Calculated properties

Formula & Symmetry & Case & experiment & Theory & Remark & Volume [Å^3/atom] \\
\hline
Al3N2P & P3m1 & - & - & PET-OMat-S (machine-learned potential) & - & 13.4 \\
AuNiSn$_2$ & P-6m2, hexagonal & -2.4% biaxial strain in the (0001) plane & - & PBE & - & 19.9 \\
Pb2Si4CGe5 & P3m1 & - & - & r2SCAN+rVV10 & - & 21.6 \\
ordered CoGe$_{0.25}$Si$_{0.75}$ & R3, rhombohedral & +2% uniaxial strain along [11-20] & - & PBEsol & - & 11.1 \\
Zn$_3$S$_2$Te & P3m1, trigonal & - & - & LDA & - & 21.1 \\
Ca$_3$CTe & Pm-3m, cubic & -2.25% uniaxial strain along [001] & - & PBEsol & - & 24.0 \\
rock-salt HfC & Fm-3m & -2% biaxial strain in the (001) plane & - & PET-OMat-S (machine-learned potential) & - & 12.1 \\
GeSi$_2$ & I-4m2, tetragonal & +1% biaxial strain in the (001) plane & - & Tersoff (force field) & - & 21.1 \\
sudburyite (PdSb) & P63/mmc & - & volume = 20.10 Å³/atom (diffraction) & PET-OMAD-S (machine-learned potential) & - & 20.2 \\
SiPb & Fm-3m & - & - & r²SCAN & - & 24.6 \\
PbPd$_2$O$_3$ & Cmmm, orthorhombic & at 8 GPa & - & PET-MAD-S 1.6 (machine-learned potential) & - & 13.4 \\
Ta2AsP & Imm2 & +0.5% biaxial strain in the (001) plane & - & PET-OMat-S (machine-learned potential) & - & 16.8 \\
GeSi$_2$N$_4$ & P2$_1$/m, monoclinic & -0.5% biaxial strain in the (100) plane & - & PBE & - & 11.2 \\
Y2InAs3 & P-6m2 & - & - & PBEsol & - & 23.9 \\
Ba$_4$Ti$_3$O$_{10}$ & Cmce, orthorhombic & - & - & rigid-ion Morse (force field) & doubtful & 13.9 \\
CSi3 & R3m & - & - & PET-OMat-S (machine-learned potential) & - & 14.8 \\